DFT results

AlWO4 [P-1] | HSE | V/N: 9.8 Å³/atom; vs experiment: AlWO4 (C2/m): volume 9.78 Å³/atom (diffraction)
ZrTaOsIr [Pmmm] | GGA-PBE | V/N: 17.5 Å³/atom
Ba2ZnSi3 [Fmmm] | r²SCAN | V/N: 25.8 Å³/atom
Ba2Zn3In [Cm] | r²SCAN | V/N: 27.5 Å³/atom
CeTa2B2N2 [R-3m] | GGA-PBE | V/N: 11.2 Å³/atom
GeAs2Te4 [R-3m] | r²SCAN+rVV10 | V/N: 25.8 Å³/atom
Li4Fe3TiO8 [C2/m] | r²SCAN+U | V/N: 9.2 Å³/atom
KLaSiS4 [P2_1/m] | r²SCAN | V/N: 26.1 Å³/atom
K3NiSbO5 [C2/m] | r²SCAN | V/N: 13.8 Å³/atom
CsBeF3 [Pnma] | r²SCAN | V/N: 18.3 Å³/atom; vs experiment: volume 18.54 Å³/atom (diffraction)
FeO [Cmcm] | r²SCAN+U | V/N: 10.2 Å³/atom; vs experiment: FeO (R-3m): volume 10.05 Å³/atom (10 K, diffraction)
RbTaS3 [Cmc2_1] | r²SCAN | V/N: 29.3 Å³/atom
BaCdAs [C2/m] | r²SCAN | V/N: 31.4 Å³/atom
KCo2P2 [I4/mmm] | r²SCAN | V/N: 17.5 Å³/atom
Mg3FeO4 [R-3m] | r²SCAN+U | V/N: 9.5 Å³/atom
Tl2SiKrF6 [I4/mmm] | r²SCAN | V/N: 18.7 Å³/atom
AgCuSe [P4/nmm] | r²SCAN+rVV10 | V/N: 17.2 Å³/atom; vs experiment: AgCuSe (Pmmn): volume 17.57 Å³/atom (diffraction)
VFe2B2 [P-4m2] | r²SCAN | V/N: 9.3 Å³/atom
TlSe-type TlInS2 [I4/mcm] | r²SCANh | V/N: 26.1 Å³/atom; vs experiment: TlInS2 (P63/mmc): volume 23.63 Å³/atom (diffraction)
Li2VF6 [P4_2/mnm] | r²SCAN+U | V/N: 10.3 Å³/atom
NiPdSi [P-62m] | r²SCAN | V/N: 12.4 Å³/atom
KAg(CO3)F [Pmc2_1] | r²SCAN | V/N: 14.6 Å³/atom
K2V5O13 [C2] | r²SCAN+U | V/N: 19.3 Å³/atom
Hf4MoAs3 [I4/mcm] | r²SCAN | V/N: 17.6 Å³/atom